## NaH (P63/mmc)
r2SCAN meta-GGA results
formation energy per atom: -0.3 eV atom⁻¹
measured: NaH (Fm-3m): formation enthalpy = -56 kJ/mol, or -0.29 eV/atom (298 K, calorimetry)

## LaMg₂Pd(112) (Cmcm, #63)
r2SCAN+rVV10 results
E_surf: 1.1 J/m²

## rock-salt CaTe (Fm-3m)
HSE06 hybrid DFT results
computed electronic band gap: 2.3 eV
measured: optical gap = 4.1 eV

## thorium(II) oxide (Fm3̄m, #225)
r2SCAN+rVV10 results
volume per atom: 16 A^3/atom

## boron thiophosphate (I222, #23)
GW (G₀W₀@r2SCAN) results
computed electronic band gap: 3.9 eV
measured: BPS4 (alloy, Ibam): band gap = 3.3 eV (UV-vis-NIR spectroscopy)

## zinc orthoarsenite (Pbam, #55)
r2SCAN+rVV10 results
crystal density: 4.36 g/cm^3
energy above the lowest-energy combination of other phases: -11 meV/atom
atomization energy per atom: 4.10 eV atom⁻¹
measured: density = 4.28 g/cm³ (reinerite, calculated from X-ray cell)

## SrPt (Cmcm, #63)
DFT (PBE) results
crystal density: 8.68 g/cm^3
atomization energy per atom: 4.36 eV atom⁻¹
total density of states (TDOS) at E_F: 0.19 per eV per atom

## K₄Li₂BiSb (Pmma, #51)
HSE06+D3 results
formation energy per atom: -0.5 eV atom⁻¹

## Si(O)–O–Si(O) dimer capped with HS (left) and CN (right) under +0.5% strain
VASP (PBE, half hole) results
N 1s core-level shift: -0.80 eV
right-atom Si 2p core level shift: 1.92 eV

## Mo₃Ge₄Si₂ (P4/nmm, #129)
r2SCAN meta-GGA results
volume per atom: 15 A^3/atom

## Hg₂PtCl₇ (P1̄, #2)
r2SCAN+rVV10 results
crystal density: 5.54 g/cm^3
energy above the lowest-energy combination of other phases: 23 meV/atom
atomization energy per atom: 2.42 eV atom⁻¹

## Rh₃Si₂Te₄ (P2₁/c, #14)
r2SCAN meta-GGA results
crystal density: 7.95 g/cm^3
energy above the lowest-energy combination of other phases: 37 meV/atom
atomization energy per atom: 4.36 eV atom⁻¹
total density of states (TDOS) at E_F: 0.48 per eV per atom

## Ce₂ThO₆ (I4/mmm, #139)
r2SCAN meta-GGA results
volume per atom: 14 A^3/atom

## SrAu₃Ge(201) (P4/nmm, #129)
DFT (PBE) results
E_surf: 0.5 J/m²

## Sc2Ir (I4/mmm), (001) surface
DFT (PBE) results
E_surf: 1.0 J/m²

## Na₃ScBr₆ (P2₁/c, #14)
HSE06 hybrid DFT results
computed minimum vertical gap between the valence and conduction bands: 4.68 eV
crystal density: 3.44 g/cm^3
energy above the lowest-energy combination of other phases: 17 meV/atom

## cubic rubidium calcium trifluoride
r2SCAN meta-GGA results
formation energy per atom: -3.7 eV atom⁻¹

## kappa-Co3AlC (Pm-3m)
r2SCAN meta-GGA results
total magnetic moment per atom: 0.6 μB per atom

## CrVO4-type aluminum orthophosphate, compare: structure
RPBE results
RPBE equilibrium volume: 10.39 A^3/atom
RPBE formation energy: -2.336 eV atom⁻¹
measured: AlPO4 (P3121): volume = 12.86 Å³/atom (diffraction); AlPO4 (phase not stated): formation enthalpy = -1733.8 kJ/mol (single crystal, 298 K)

## Be₃Te₂I₂ (P4̄m2, #115)
r2SCAN+rVV10 results
volume per atom: 26 A^3/atom

## Y₂Hf₄W₉Re₃ (C2/m, #12)
DFT (PBE) results
formation energy per atom: -0.1 eV atom⁻¹

## SrCaSi (Pnma)
r2SCAN meta-GGA results
volume per atom: 30 A^3/atom
measured: volume = 30.63 Å³/atom (diffraction)

## Sn2OIF (Cmme)
r2SCAN+rVV10, averaged at 300 K results
direction-averaged hole mass: 1.14 m_e

## PbSn(BO₃)₂ (R3̄, #148)
r2SCAN+rVV10 results
volume per atom: 12 A^3/atom